First-principles data

Task: estimate the DFT (PBEsol) result for PdAs2 (space group C2/c).
Answer: calculated band gap 0.26 eV

Q: What does DFT (PBEsol) give for BiFeI(100) (space group Pmn21) (9.3 Å thick film)?
A: The net magnetic moment is 0.61 μB per atom.

Task: estimate the HSE06@PBE result for the (110) surface of anatase-type ZrO2 (space group I41/amd) (5.6 Å film).
Answer: ionization potential 7.92 eV

Task: estimate the DFT (r2SCAN) result for Ni2Pd4Si3(010) (space group Amm2) (15.9 Å thick film).
Answer: work function 4.71 eV

Task: estimate the PET-OMat-S+D3(BJ) (machine-learned potential) result for rhombohedral antimony triiodide (space group R-3).
Answer: formation energy -0.68 eV per atom
In the lab, it shows a formation enthalpy of -23 kcal/mol, or -0.249 eV/atom (BiI3 type, 298 K).

Q: What does DFT (PBEsol) give for a neutral V_N center (site 1 of 4) in Ga3N2P (space group P3m1) (36 atoms per supercell, pure elements as reference)?
A: The formation energy is 1.92 eV.

Q: What does DFT (r2SCAN) give for ordered Sc0.5Al0.5N(10-10) (space group R-3m) (5.3 Å thick film)?
A: The calculated smallest direct gap is 1.039 eV.

Q: What does HSE06@PBE give for niobium mononitride(110) (space group I41md) (17.5 Å thick film)?
A: The electron affinity is 2.24 eV.

Task: estimate the rev-vdW-DF2 result for a 2D slab of GeSb2STe3 (space group R3m) (layer number N = 1).
Answer: mean distance to the nearest neighbour 2.887 Å, height between the outermost atoms 10.93 Å and lattice constant a 4.147 Å

Task: estimate the MS2 result for a neutral V_Si center (site 2 of 8) in ordered Si0.5Ge0.4375Sn0.0625 (space group Cm) (simulation box of 48 atoms) (remark: doubtful).
Answer: net spin moment of the cell 0.222 μB and largest spin moment on one atom 0.040 μB

Q: What does DFT (PBEsol) give for the (001) surface of KO4Br (space group I41/a) (6.5 Å film)?
A: The ionization potential is 7.58 eV.

Task: estimate the DFT (PBE) result for Cr2CN(0001) (space group P-3m1) (8.1 Å thick film).
Answer: surface energy 0.56 J/m²

Task: estimate the rev-vdW-DF2 result for PtZrSi(001) (space group Pnma) (18.8 Å thick film) (remark: doubtful: it includes the strain energy of another functional's geometry).
Answer: surface energy 2.60 J/m²

Task: estimate the DFT (PBEsol) result for a neutral S vacancy (site 1 of 2) in Pb3Sn3S3Te2Se (space group Cm) (36-atom cell, from the pure elements).
Answer: formation energy 2.00 eV

Task: estimate the HSE06@PBE result for wurtzite gallium(III) phosphide(11-20) (5.8 Å thick film).
Answer: calculated band gap 1.82 eV
As measured, GaP (P63mc) has a band gap of 2.19 eV (nanostructure, film, 10 K, photoluminescence excitation).

Q: What does DFT (PBE) give for a 2D slab of SnHfTeSSe2?
A: The energy of mixing from HfSnS2Se2 and HfSnTe2Se2 as such sheets is 5.381 meV/atom.

Task: estimate the DFT (PBE) result for indium(III) nitride(10-10) (12.4 Å thick film).
Answer: surface energy 1.19 J/m²

Task: estimate the DFT (LDA) result for ordered Sn0.5Ge0.5 (space group P63mc) (remark: doubtful: it includes the strain energy of another functional's geometry).
Answer: formation energy 0.04 eV per atom

Q: What does PBE+D4 give for a 2D slab of ordered Al0.5Ga0.5Cl3 (space group C2) (layer number N = 1) (remark: doubtful)?
A: The mean electron effective mass is 1.33 electron masses.

Q: What does PET-OMat-S (machine-learned potential) give for SnZn6La2Ge2 (space group Amm2)?
A: The transverse speed of sound in a polycrystal is 2.275 km/s and the elastic Debye temperature is 274.9 K.

Q: What does DFT (PBEsol) give for a neutral V_O center (site 2 of 3) in ordered Ge0.25Si0.75O2 (space group Cmmm) (24 atoms per supercell, pure elements as reference)?
A: The formation energy is 5.28 eV.

Q: What does DFT (PBEsol) give for a neutral Ge vacancy in GeSi2O6 (space group C2) (36-atom cell)?
A: The mean outward shift of the defect site's first shell of neighbours is -0.168 Å and the largest shift of a host atom is 0.314 Å.

Q: What does MACE-MPA-0 (machine-learned potential) give for a Sn_Ti center in titanium mononitride (1 out of 16)?
A: The substitution energy is 6.27 eV.

Task: estimate the DFT (PBEsol) result for AgNi (space group P4/mmm).
Answer: net magnetic moment 0.14 μB per atom